First-principles data

[DFT-LDA] Ti3Fe (Immm): volume per atom = 13.9 Å3/atom
[r²SCAN] In3BN2P2 (P-4m2), under biaxial strain of -0.75% in the (001) plane: volume per atom = 16.6 Å3/atom
[r2SCAN+rVV10] hexagonal boron nitride, P = 2 GPa: volume per atom = 8.4 Å3/atom; vs measured: BN (P63/mmc) at ambient pressure: volume = 9.04 Å³/atom (diffraction)
[GGA-PBEsol] Si5C (Imm2): volume per atom = 16.2 Å3/atom
[AM05] YInV2O8 (I-4): volume per atom = 11.4 Å3/atom
[GGA-PBEsol] In4N2PAs (I-4), under biaxial strain of +1.5% in the (001) plane: volume per atom = 20.5 Å3/atom
[SevenNet-0 (machine-learned potential)] silica (R32), P = 5 GPa: volume per atom = 14.9 Å3/atom; vs measured: SiO2 (P3221) at ambient pressure: volume = 12.58 Å³/atom (298 K, diffraction)
[GGA-PBEsol] WC-type tungsten mononitride: volume per atom = 10.1 Å3/atom; vs measured: volume = 10.23 Å³/atom (diffraction)
[GGA-PBEsol] V3Mo3Ge2 (R32): volume per atom = 13.8 Å3/atom
[MACE-MPA-0 (machine-learned potential)] GeSi8C (R3m): volume per atom = 18.8 Å3/atom
[PET-MAD-S 1.6 (machine-learned potential)] Pb2HgSSe2 (Imm2): volume per atom = 26.7 Å3/atom
[SevenNet-l3i5 (machine-learned potential)] Tl2NiBr5 (I4mm) (remark: doubtful: it relaxed to a cell whose proportions differ from the given one's by over 8%): volume per atom = 33.7 Å3/atom
[r²SCAN] CdCu2O3 (Pmmn): volume per atom = 11.8 Å3/atom
[HSE] NiPtH6 (R-3): volume per atom = 7.6 Å3/atom
[PET-OMat-S+D3(BJ) (machine-learned potential)] cubic aluminum antimonide, under biaxial strain of +1% in the (111) plane: volume per atom = 29.6 Å3/atom; vs measured: unstrained AlSb (F-43m): volume = 28.86 Å³/atom (diffraction)
[GGA-PBEsol] NbNi (P2_1/m): volume per atom = 13.8 Å3/atom
[PET-OMat-S (machine-learned potential)] ZrAuIn (F-43m): volume per atom = 22.9 Å3/atom
[HSE] CsScS2 (P6_3/mmc), -3% strain applied along the [1-100] axis: volume per atom = 25.4 Å3/atom
[SCAN0] Tl3VSe2S2 (Fmm2): volume per atom = 28.5 Å3/atom
[HSEsol] tantalum digermanide (P6_222): volume per atom = 15.6 Å3/atom; vs measured: volume = 15.79 Å³/atom (diffraction)
[PET-OMat-S (machine-learned potential)] Ba2Cu3AgO4 (C2/m): volume per atom = 17.6 Å3/atom
[GGA-PBEsol] Nb2MoRu9 (P-3m1): volume per atom = 14.1 Å3/atom
[BEEF-vdW] BaRhSnGe2 (I4mm): volume per atom = 23.9 Å3/atom
[GFN1-xTB (tight binding)] zinc-blende gallium nitride, P = 4 GPa: volume per atom = 12.4 Å3/atom; vs measured: GaN (P63mc) at ambient pressure: volume = 11.52 Å³/atom (diffraction)